Computed values

Compound  Space group  System  Functional  Remark  Result  measured
tetragonal NaTl2NbSe4  I-42m  -  r2SCAN  -  formation enthalpy -0.86 eV/atom  -
tetragonal HfFeNiSi2  I-4m2  uniaxial [001] strain of -1.6%  PET-OMat-S (machine-learned potential)  -  minimum optical phonon frequency ω_min at the Γ point (imaginary modes negative) 131.2 cm⁻¹  -
cubic NbSi  P213  -  r²SCAN+rVV10  -  density of electronic states g(E) within roughly 0.2 eV on either side of the Fermi level 0.441 states/eV per atom  -
TiTaCo2Ge2  P4mm  on the lattice of TiTaV2Ge2  PBEsol  -  minimum optical phonon frequency ω_min at the Γ point (imaginary modes negative) 75.54 cm⁻¹  -
monoclinic Cd3PBrI2  Pm  -  PBEsol+D3(BJ)  doubtful: it includes the strain energy of another functional's geometry  formation enthalpy -0.56 eV/atom  -
orthorhombic Ba2MgInAl6  C222  -  HSE06  -  B_0 49 GPa  -
cubic AgPtSb  F-43m  -  rSCAN  -  density of electronic states g(E) within roughly 0.2 eV on either side of the Fermi level 0.455 states/eV per atom; average Fermi velocity 8.979 10⁵ m/s  -
MgNbOsGa  F-43m  -  HSE06  -  average volume per atom 15.3 Å³/atom  -
orthorhombic Zn3Se2Te  C222  -  r2SCAN  without LO-TO splitting  top zone-centre optical mode 216 cm⁻¹  -
tetragonal ordered In0.5Ga0.5N  I-42d  -  DD-RSH-CAM  -  calculated minimum vertical band gap 1.257 eV  In0.5Ga0.5N (alloy, wurtzite, P63mc): band gap = 1.75 eV (film, 295 K, optical absorption)
hexagonal Ti2GaN  P63/mmc  -  HSE06  doubtful: it includes the strain energy of another functional's geometry  formation enthalpy -1.30 eV/atom  -
hexagonal ordered Ba0.5Ca0.5As  P-6m2  uniaxial [1-100] strain of -2%  PET-OMat-S+D3(BJ) (machine-learned potential)  -  minimum optical phonon frequency ω_min at the Γ point (imaginary modes negative) 85.26 cm⁻¹  -
tetragonal MgScZr2C  P4/mmm  -  SCAN  -  formation enthalpy -0.43 eV/atom  -
La2Ge2Se  R-3m  at 8 GPa  LDA  -  average volume per atom 22.5 Å³/atom  -
hexagonal molybdenum monoarsenide (MoAs)  P-6m2  uniaxial [0001] strain of -3%  HSE06  -  density of electronic states g(E) within roughly 0.2 eV on either side of the Fermi level 0.379 states/eV per atom; average Fermi velocity 6.248 10⁵ m/s  -
tetragonal Ni4Ga3Ge  P4/mmm  -  r2SCAN  -  formation enthalpy -0.27 eV/atom  -
orthorhombic ordered Ga0.5Al0.5P0.5Sb0.5  Pmm2  -  TM  -  directionally averaged hole effective mass (harmonic mean) 0.198 mₑ  -
TaCoSi  F-43m  -  HSE06  -  calculated minimum vertical band gap 2.283 eV; isotropic shear modulus μ (Hill approximation) 130.7 GPa; E_VRH 329.0 GPa; C11 397.9 GPa; C12 141.4 GPa; C44 132.4 GPa  -
monoclinic ordered Pb2BeS1.5Se1.5  C2/m  -  r²SCAN-L  -  effective mass of electrons 0.27 mₑ  -
rhombohedral Nb4Pt  R-3m  -  PBEsol  without LO-TO splitting  top zone-centre optical mode 231 cm⁻¹  -
triclinic ZnLuGaSe2STe  P1  -  r2SCAN  -  directionally averaged hole effective mass (harmonic mean) 0.496 mₑ; isotropic shear modulus μ (Hill approximation) 13.25 GPa; E_VRH 34.91 GPa; ν_VRH 0.317; polycrystalline P-wave velocity 3.012 km/s  -
tetragonal CaAgO2  P4/mmm  -  MACE-MPA-0 (machine-learned potential)  -  average volume per atom 13.9 Å³/atom  -
orthorhombic dilanthanum triselenide (La2Se3)  Fddd  -  HSE06  -  lattice parameter a 8.842 Å; b 12.23 Å; c 26.01 Å; mass density 4.863 g cm⁻³; mean nearest-neighbour (NN) spacing 2.989 Å; mean bond length at the La site for 6-fold coordination 3.020 Å  La2Se3 (I-43d): density = 6.32 g/cm³
monoclinic Pt8AgAu  P2/m  -  PBEsol  -  average volume per atom 15.3 Å³/atom  -
Zn2SnSiP4  I-4  -  r2SCAN  -  average volume per atom 20.7 Å³/atom  -
cubic MoNiAl2  Fm-3m  biaxially strained by +3% in the (001) plane, cell otherwise fixed  HSE03  -  calculated band-gap energy 0.00 eV  -
trigonal Hf3NbGa2N2  P3m1  -  PBEsol  -  average volume per atom 14.8 Å³/atom  -
monoclinic N2S3O  Cc  -  r²SCAN+D3(BJ)  without LO-TO splitting  top zone-centre optical mode 1105 cm⁻¹  -
Hg3S2Se  Pmn21  -  r2SCAN  -  formation enthalpy -0.23 eV/atom  -
rhombohedral PtNi  R-3m  -  GAM  -  average volume per atom 13.8 Å³/atom  -
monoclinic H2BiSbS4  Cm  -  rVV10  -  average Sb nearest-neighbor distance 2.505 Å; average Bi nearest-neighbor distance 2.674 Å  -
CdGa2O4  P-42m  -1.2% biaxial strain in the (001) plane  mBEEF  -  E_strained − E_unstrained 2.073 meV/atom; mean in-plane stress σ_∥ (positive = tensile) -1.193 GPa  -